Sc2In2AlN5 (C2/m) (+1.5% uniaxial strain along [010], other dimensions held) was studied in PBE, where its mean electron effective mass equals 0.54 m_e. ordered Ga0.2Al0.8P (#8) (under biaxial strain of -2% in the (001) plane) was studied in PBEsol, where its longest distance from Al to its first shell of neighbours equals 2.361 Å and its strain normal to the (001) plane equals 1.687 %. Ge2N2O (#9) was studied in PBE, where its calculated band gap equals 1.37 eV. Within r2SCAN, monoclinic ZrO2 is found to have an energy relative to the fluorite structure of -55.57 meV/atom. Within PBEsol, Y2InGaO6 (#187) (under biaxial strain of -1% in the (10-10) plane) is found to have a mean electron effective mass of 0.38 m_e. Al2InGaO6 (P-6m2) was studied in PBEsol, where its formation energy equals -2.08 eV/atom. Within r2SCAN+D3(BJ), ordered MoS1.5Se0.5 (#44) is found to have a volume of 18.5 Å³/atom. Cd2AsI (#166) (under biaxial strain of -1% in the (10-10) plane) was studied in PBEsol, where its volume equals 25.7 Å³/atom. Within PBEsol, ordered Zr0.5Ti0.5N (#166) (uniaxial ε_[11-20] = -3.6%, ε⊥ = 0) is found to have a density of states within about 0.2 eV of the Fermi level of 0.374 states/eV per atom. Within SevenNet-0 (machine-learned potential), In4Al4NP7 (#8) is found to have an elastic Debye temperature of 326.1 K. ordered Ti0.25Zr0.75O2 (#10) was studied in vdW-DF2 (remark: doubtful: it includes the strain energy of another functional's geometry), where its formation energy equals -3.69 eV/atom. Within r2SCAN, BiFeO3 (C2/m) (remark: not the ground state) is found to have a largest spin moment on one atom of 3.939 μB. Experimentally, BiFeO3 (R3c) has an ordered moment of 3.8 μB (for Fe, approximate). Li3As (#225) was studied in PBEsol, where its bulk modulus equals 41 GPa. TeCl2 (#136) was studied in LDA, where its formation energy equals -0.38 eV/atom. Within PBEsol, TmZn (#221) is found to have a density of states within about 0.2 eV of the Fermi level of 3.757 states/eV per atom, a mean Fermi velocity of 0.843 10⁵ m/s, a spin polarisation near the Fermi level of -85.73 % and a largest spin moment on one atom of 1.309 μB. Within r2SCAN+rVV10, SnHfO3 (#148) (remark: doubtful: two programs disagree under rev-vdW-DF2) is found to have a lattice constant c of 20.29 Å. Within PBE, Mg2SnGeO6 (#146) (under biaxial strain of -1% in the (11-20) plane) is found to have a volume of 10.6 Å³/atom. alpha-BeCl2 (Ibam) (-1% biaxial strain in the (100) plane) was studied in r2SCAN+D3(BJ), where its lattice constant a equals 5.218 Å, its lattice constant b equals 9.637 Å, its lattice constant c equals 5.151 Å, its density equals 2.050 g/cm³, its mean distance to the nearest neighbour equals 2.021 Å and its shortest distance from Be to its first shell of neighbours equals 2.021 Å. In the lab, BeCl2 (Ibam) shows a = 5.285, b = 9.807, c = 5.227 Å (diffraction, on the paper's own axes). In the lab, unstrained BeCl2 (orthorhombic, Ibam) shows a density of 1.899 g/cm³ (298 K). ordered Zr0.6Hf0.4O2 (#12) was studied in LDA (remark: doubtful: it includes the strain energy of another functional's geometry), where its formation energy equals -3.95 eV/atom. Within GFN1-xTB (tight binding), ordered Sn0.125Si0.875 (#215) (under biaxial strain of -1% in the (001) plane) (remark: without LO-TO splitting) is found to have a highest zone-center phonon frequency of 451 cm-1. ordered Mo0.5W0.5Te2 (#12) (uniaxial strain ε = +3.6% along [010]) was studied in rev-vdW-DF2 (remark: doubtful), where its hole mass (harmonic mean over directions) equals 1.295 m_e and its energy relative to the unstrained cell equals 10.89 meV/atom. half-Heusler HfCoBi (F-43m) was studied in HSE06, where its calculated band gap equals 1.22 eV. zinc-blende InP (F-43m) (-0.5% biaxial strain in the (001) plane) was studied in PET-OMAD-S+D3(BJ) (machine-learned potential) (remark: without LO-TO splitting), where its highest zone-center phonon frequency equals 310 cm-1. In the lab, InP (F-43m) shows a highest zone-centre phonon of 304 cm⁻¹ (at room temperature, by Raman scattering, on a single crystal). Within LDA, AuPd2NiSi4 (#6) is found to have a calculated band gap of 0.00 eV. wurtzite GaSb (P63mc) (-1% biaxial strain in the (0001) plane) was studied in r2SCAN (remark: without LO-TO splitting), where its highest zone-center phonon frequency equals 231 cm-1. Measurements on GaSb (F-43m) find a highest zone-centre phonon of 226 cm⁻¹ (by Raman scattering, on a bulk sample). Within GW (G0W0 from PBE), wurtzite GaN (#186) (under biaxial strain of +2% in the (0001) plane) is found to have a calculated smallest direct gap of 2.487 eV. Measurements on unstrained GaN (wurtzite, P63mc) find a band gap of 3.4 eV (at Γ). Within PBEsol, TiNbGe2Si2 (#5) (under biaxial strain of +0.8% in the (100) plane) is found to have a density of states within about 0.2 eV of the Fermi level of 0.303 states/eV per atom. Within r2SCAN, ordered W0.75Mo0.25O2 (#187) is found to have a mean electron effective mass of 0.63 m_e. Within PBEsol, Mg3ZnO4 (Pm-3m) is found to have a calculated smallest direct gap of 3.387 eV. RbBe2BO3F2 (#155) (uniaxial strain ε = -3% along [0001]) was studied in PBEsol, where its hole mass (harmonic mean over directions) equals 2.635 m_e, its energy relative to the unstrained cell equals 1.220 meV/atom and its uniaxial stress, positive in tension equals -0.948 GPa. ZrTiGe2 (Amm2) was studied in SCAN, where its density of states within about 0.2 eV of the Fermi level equals 0.397 states/eV per atom. Within PBEsol, MoAl5 (#182) (remark: doubtful: it includes the strain energy of another functional's geometry) is found to have a formation energy of -0.24 eV/atom.